Simulation summary

Task: estimate the DFT (r2SCAN) result for As5Ga6P (C2, no. 5) (+3% uniaxial strain along [100]).
Answer: hole conductivity effective mass (directional harmonic mean) 0.129 m0, ΔE vs. the undeformed cell 6.765 meV atom⁻¹ and uniaxial stress (+ tensile, − compressive) 3.243 GPa

Q: What does DFT-PBEsol give for Cd4Hf3O12Sn (P-1, no. 2)?
A: The median energy of optical transitions is 7.393 eV.

Q: What does DFT (r2SCAN) give for YbScRh2Te2 (P-4m2) (+0.5% biaxial strain in the (001) plane)?
A: The length of lattice vector a is 4.519 Å, the c lattice constant is 6.367 Å, the density is 8.671 g/cm3, the average nearest-neighbor distance is 2.742 Å, the minimum first-shell coordination distance d_min of Rh is 2.693 Å and the maximum distance from Rh to its first-shell neighbors is 2.839 Å.

Task: estimate the EV93 result for Fe3MnNi8 (Fmmm, no. 69) (+3% shear strain between [001] and [010]).
Answer: N(E) within ~0.4 eV of E_F 0.863 states/eV per atom, spin polarization near E_F -45.12 % and largest atomic spin magnetic moment 3.132 Bohr magnetons

Q: What does PET-OMat-S (machine-learned potential) give for Ca2Cd3Cu2 (C2/m, no. 12)?
A: The Voigt–Reuss–Hill shear modulus is 20.19 GPa, the VRH-averaged elastic modulus E is 52.95 GPa, the Poisson's ratio (Voigt–Reuss–Hill average) is 0.311, the longitudinal acoustic velocity (polycrystalline average) is 3.557 km/s, the shear sound speed (polycrystalline) is 1.863 km/s and the θ_D^el is 220.8 K.

Task: estimate the DFT-PBEsol result for LiH (Fm-3m).
Answer: Voigt–Reuss–Hill shear modulus 45.66 GPa, VRH-averaged elastic modulus E 97.53 GPa, elastic constant C11 92.23 GPa, elastic constant C12 10.31 GPa and elastic constant C44 49.10 GPa
When LiH (Fm-3m) is measured, the shear modulus is 35.6 GPa (powder, ultrasonic pulse-echo), the Young's modulus is 77.6 GPa (powder, ultrasonic pulse-echo), the C11 is 63.6 GPa (single crystal, ultrasonic sound velocity), the C12 is 14.85 GPa (single crystal, 298 K, natural Li isotopes, adiabatic) and the C44 is 42.4 GPa (single crystal, ultrasonic sound velocity).

Q: What does PBEsol+DMFT give for FeNb2S6 (Cm, no. 8) (Cm order with 56% unlike pairs)?
A: The calculated band gap is 0.00 eV.

Q: What does DFT (r2SCAN) give for GaHf3MnSb2Zr2 (Amm2, no. 38) (spins alternating (001) planes)?
A: The N(E) within ~0.4 eV of E_F is 0.470 states/eV per atom, the largest atomic spin magnetic moment is 4.185 Bohr magnetons and the total energy relative to the ferromagnetically initialized calculation is -9.77 meV per Mn atom.